ordered Mg0.5Zn0.5O in #156, +4.5% shear strain between [1-100] and [11-20]
functional: MACE-MPA-0 (machine-learned potential)
total energy per atom referenced to zero strain: 3.390 meV atom⁻¹
shear stress: 1.959 GPa

GeO6SnZn2 in #146, -4.5% biaxial strain in the (0001) plane
functional: rigid-ion Morse (force field)
atomic volume: 9.6 A^3/atom

NiCu4 in R-3m
functional: EAM (force field)
remark: without LO-TO splitting
highest-frequency Γ mode without LO–TO splitting: 280 cm⁻¹

ClCs2HfP in #187
functional: revTPSS
remark: doubtful: it includes the strain energy of another functional's geometry
ΔEf: -0.70 eV atom⁻¹

ordered Sn0.5Si0.5O2 in #5, -1.2% biaxial strain in the (010) plane
functional: HSE06@PBE
computed bandgap: 4.20 eV

Fe6PtNi in P4/mmm, -1.5% biaxial strain in the (110) plane
functional: DFT-LDA
net magnetic moment μ: 2.10 μB/atom

ilmenite-type nickel titanate, -1.2% uniaxial strain along [1-100]
functional: PET-OMat-S (machine-learned potential)
atomic volume: 10.3 A^3/atom
experiment: unstrained NiTiO3 (R-3): volume 10.08 Å³/atom (diffraction)

CoGeNi3Si3 in #6, +6.75% shear strain between [100] and [010]
functional: GFN1-xTB (tight binding)
remark: doubtful: it relaxed to a cell whose proportions differ from the given one's by over 8%
total energy per atom referenced to zero strain: 10.66 meV atom⁻¹
shear stress: 3.756 GPa